DFT results

Cs2NaYF6 (space group No. 225)
functional: DFT-PBE
lattice constant a: 9.203 Å
observed: a = 9.057 Å (powder X-ray diffraction)

FeCoNi2B2 (space group Fmm2), (110) surface, 3.6 Å film
functional: DFT-PBE
mean nearest-neighbor separation: 1.954 Å
film thickness (nucleus to nucleus): 2.480 Å
minimum interatomic distance: 1.816 Å

VNbCN (space group P3m1)
functional: DFT-PBE
N(E) within ~0.2 eV of E_F: 0.645 states/eV per atom
mean magnitude of the group velocity on the Fermi surface: 2.823 10⁵ m/s

MoN (space group No. 194)
functional: vdW-DF-cx
N(E) within ~0.4 eV of E_F: 0.445 states/eV per atom